DFT results

According to PBEsol, with HSE06's band energies, hexagonal Li2O2 has a τm (electrons) of 13 fs, an electron mobility along the highest-mobility axis (full matrix elements) of 54 cm² V⁻¹ s⁻¹, a m*_DOS (electrons, HSE06 bands) of 1.34 m_e, a μ(m*_DOS/m0)^(3/2) for electrons of 40 cm² V⁻¹ s⁻¹, a μe ∥ c in a uniaxial crystal of 54 cm² V⁻¹ s⁻¹ and a fraction of the electron resistivity due to acoustic-phonon scattering of 5 %.
At the G0W0 with the Bethe-Salpeter equation (from r²SCAN) level, CsInSiF6 (F-43m) (remark: estimated for the indirect exciton, with the direct one at 7.01 eV) shows a computed Eg^opt (G0W0+BSE) of 6.80 eV.
At the DFT-r2SCAN level, Sc2TcCu (Fm-3m) shows a volume of 16.7 A^3/atom.
At the DFT-r2SCAN level, Ra2YPaO6 (Fm-3m) shows a formation energy from the elements of -3.58 eV atom⁻¹.
At the DFT-PBEsol level, CeRh3B (Pm-3m) shows a volume of 14.6 A^3/atom. When CeRh3B (Pm-3m) is measured, the volume is 14.56 Å³/atom (diffraction).
According to DFT-r2SCAN, ErPt2B2C (I4/mmm) has a bulk modulus B0 of 221 GPa.
According to r²SCAN+rVV10, KLaO2 (P4/nmm) has a computed band-gap energy of 2.71 eV.
At the DFT-r2SCAN level, ZnS (P3m1) shows a net spin moment of 0.00 μB/atom.
According to r²SCAN+rVV10, KNbNiAs2 (I-4m2) has a mass per unit volume of 5.17 g cm⁻³, an energy relative to competing phases of 21 meV atom⁻¹ and a cohesive energy per atom of 4.33 eV atom⁻¹.
According to r²SCAN with the coupling to phonons, Li2CuSi2 (I41/amd) has a r2SCAN Sommerfeld coefficient of 3.35 mJ/(mol K²).
According to r²SCAN with independent particles and HSE06's gap, at 589 nm, LiMoAsO6 (R3) has a birefringence at 589 nm (if below the direct band gap) of 0.003 and an index of refraction at λ = 589 nm (if hν is below the direct bandgap) of 2.57.
According to DFT-r2SCAN, CaLuO(BO3) (P21/m) (remark: without LO-TO splitting) has a maximum zone-center phonon frequency (no LO-TO splitting) of 1388 cm-1.
According to anisotropic Eliashberg theory in r²SCAN, Mo2Al3B10 (P6/mmm) has an anisotropic Eliashberg Tc (r2SCAN) of 13.9 K.
At the r²SCAN, for the best-conducting or the mean polarisation level, Y2TlGe2 (P4/mbm) (wavelength: 390, thickness: 10) shows a lowest plasmon energy for the electric field along the most conductive direction or averaged over directions of 14.40 eV.
According to r²SCAN+rVV10, BaAl2TeI6 (P1) has a dn_avg/dP of 91.61 10⁻³ per GPa, a highest photoelastic stress coefficient of 40.15 per TPa, a maximum acousto-optic figure of merit M2 for longitudinal waves of 210.9 10⁻¹⁵ s³/kg and a maximum n⁷p²/(ρv) for Brillouin scattering of 1106.9 10⁻⁹ m² s/kg.
At the r²SCAN+rVV10 level, γ-AgI (remark: without LO-TO splitting) shows a maximum zone-center phonon frequency (no LO-TO splitting) of 104 cm-1. Measurements on AgI (P63mc) find a highest zone-centre phonon of 112 cm⁻¹ (nanostructure, Raman scattering).